First-principles data

compound & space group & method & calculated band gap [eV] & expt. \\
\hline
Fe2Ga2S5 & P63/mmc & r2SCAN+rVV10 & 0.0 & - \\
RbGeH3 & Pnma & r2SCAN+rVV10 & 2.9 & - \\
BKS$_{6}$Si$_{2}$ & No. 1 & HSE06 & 4.1 & - \\
Au$_{2}$Bi$_{3}$Pd & No. 166 & r2SCAN & 0.0 & - \\
IrPSe & Pca21 & HSE06 & 2.0 & - \\
Cs2CuAsSe4 & Fddd & HSE06 & 1.4 & - \\
InTe$_{2}$Y & No. 166 & HSE06 & 0.5 & - \\
PtS$_{2}$ & No. 227 & HSE06 & 2.1 & PtS2 (P-3m1): band gap = 0.95 eV \\
AuRb & No. 221 & r2SCAN & 0.5 & - \\
Cd$_{2}$K$_{2}$O$_{3}$ & No. 14 & r2SCAN & 1.1 & - \\
ordered Na$_{0.5}$Li$_{0.5}$F & No. 164 & HSE06 & 9.5 & - \\
BaF$_{8}$Y$_{2}$ & No. 12 & HSE06 & 9.5 & - \\
Cs$_{3}$Pb$_{3}$SrTl & No. 36 & HSE06 & 0.9 & - \\
Al$_{3}$As$_{4}$NaZn & No. 215 & HSE06 & 2.0 & - \\
GaInSe$_{3}$ & No. 160 & DD-RSH-CAM with spin-orbit coupling & 1.4 & - \\
F$_{2}$Fe & No. 12 & r2SCAN+U & 2.8 & - \\
KO$_{3}$Sb & No. 199 & HSE06 & 4.4 & - \\
ilmenite O$_{3}$SnZn & - & r2SCANh & 3.2 & optical gap = 3.7 eV (at an unstated temperature, by optical absorption) \\
AsLiMnRh & No. 216 & r2SCAN & 0.0 & - \\
Ba$_{2}$Bi$_{3}$GaRb$_{2}$ & No. 6 & r2SCAN & 0.0 & - \\
Co$_{5}$Fe$_{2}$Ga & No. 139 & PBE & 0.0 & - \\
CsF$_{6}$FeK$_{2}$ & No. 216 & r2SCAN+U & 4.0 & - \\
Hg3(AsO4)I & Cc & HSE06+D3 & 2.5 & - \\
Cd$_{4}$F$_{6}$O & No. 137 & r2SCAN & 2.5 & - \\
Al$_{3}$FeNi$_{4}$ & No. 229 & PBE & 0.0 & - \\
BaSrI3 & Cmc21 & r2SCAN+rVV10 & 0.5 & - \\
F$_{18}$Mn$_{7}$ & No. 148 & r2SCAN+U+rVV10 & 0.6 & - \\
SiTi$_{2}$ & No. 140 & PBE & 0.0 & - \\
BaInS2Cl & Pmc21 & HSE06 & 2.9 & - \\
O$_{8}$RbTlW$_{2}$ & No. 164 & HSE06 & 5.0 & - \\
CdCuPS$_{4}$ & No. 33 & HSE06 & 2.7 & - \\
Cs$_{2}$F$_{6}$Si & No. 164 & HSE06 & 9.1 & - \\